According to HSE06, tetradymite-type Sb2Te2Se (R-3m) has a calculated VBM–CBM gap of 0.36 eV. In the lab, it shows a band gap of 0.34 eV (296 K, optical transmission).
According to r2SCAN, the (111) facet of tetragonal Fe₅Ni₃ (P4/mmm) has a vacuum work function of 4.67 eV.
According to HSE06, monoclinic Cu₂SiTe₃ (Cc) has a formation enthalpy of -0.20 eV per atom.
At the r2SCAN+rVV10 level, orthorhombic Cs₃Cu₂Cl₅ (Pnma) shows a formation enthalpy of -1.67 eV per atom.
According to r2SCAN, La7Mg (Fm-3m) has an E_surf for the lowest-energy termination of the most easily formed face of 0.75 J/m2 and a work function Φ for the most stable facet and termination of 3.18 eV.
According to r2SCAN, the (0001) facet of trigonal RhTi₄Se₈ (P3̄m1) has an adsorption energy of intact H₂ (r²SCAN) of -0.33 eV.
At the HSE06 level, Al2(TeO3)3 (P63/m) shows a calculated smallest direct gap of 5.33 eV.
At the r2SCANh level, triclinic Ag₁₆BiAl₇B₈Se₃₂ (P1) shows a calculated VBM–CBM gap of 1.78 eV.
According to r2SCAN, GdAg24InAl6F48 (P1) has a modulus of rigidity of 11 GPa and a Young's modulus of 30 GPa.
According to RPBE, the (0001) facet of rhombohedral Rh₄Pd₂Pt (R3̄m) has a hydrogen adsorption energy calculated with the RPBE functional of -0.20 eV.
At the r2SCAN+rVV10 level, orthorhombic CaMgSnS₄ (Pmc2₁) shows a mean atomic volume of 20.5 A^3/atom.
According to r2SCAN, TbNiP (P63/mmc) (remark: 4f moments left out) has a net magnetization of 0.00 Bohr magnetons per atom.
At the r2SCAN level, the (112̄0) facet of rhombohedral Sr₄TiO₆ (R3̄c) shows an adsorption energy of intact CH₄ (r²SCAN) of -0.18 eV.
According to r2SCAN+rVV10, tetragonal GaAl₃Sb₄ (I4̄2m) has a mean atomic volume of 29.0 A^3/atom.
According to r2SCAN, orthorhombic TiMnAl (Cmcm) has a formation enthalpy of -0.33 eV per atom.
At the r2SCAN level, the (011̄8) facet of trigonal K₇La₅H₂O₁₀ (P3̄m1) shows a surface energy of 0.44 J/m2.
At the r2SCAN level, tetragonal CaSc₃SiAs (P4/nmm) (remark: the magnetic order is undecided) shows a maximum atomic magnetic moment μ_max of 0.32 Bohr magnetons, a net magnetization of 0.12 T, an absolute value of the spin polarization at EF of 42 % and a lowest energy among non-FM spin configurations, referenced to FM of 0.0 meV per magnetic atom.
At the r2SCAN level, rhombohedral Cs₂TiW₃O₁₂ (R3m) shows a mean atomic volume of 15.1 A^3/atom.
At the r2SCAN+rVV10 level, monoclinic Hf₂CI₂ (P2₁/m) shows a crystallographic density Dx of 8.48 g cm⁻³, an E_compound − E_competing phases of 84 meV per atom, a cohesive energy (E_coh) of 5.75 eV per atom and an electronic density of states at the Fermi level N(EF) of 0.38 per eV per atom.
According to r2SCAN+rVV10, orthorhombic Y₂BeTe₄ (Pnma) has a crystallographic density Dx of 5.15 g cm⁻³, an E_compound − E_competing phases of 59 meV per atom and a cohesive energy (E_coh) of 4.50 eV per atom.
At the r2SCAN level, tetragonal Ge₃Si (P4̄m2) shows a mean atomic volume of 22.0 A^3/atom.
At the r2SCAN level, the (101̄3) facet of hexagonal BaAuSb (P6₃/mmc) shows a surface energy of 0.66 J/m2.
According to a fit to the RPA's screening (on r2SCAN's bands), CuMgBeAlS4 (Pc) has an inverse screening radius of 1.27 Å⁻¹.
According to r2SCAN+rVV10, monoclinic ZnSi₅P (C2/m) has a mean atomic volume of 19.5 A^3/atom.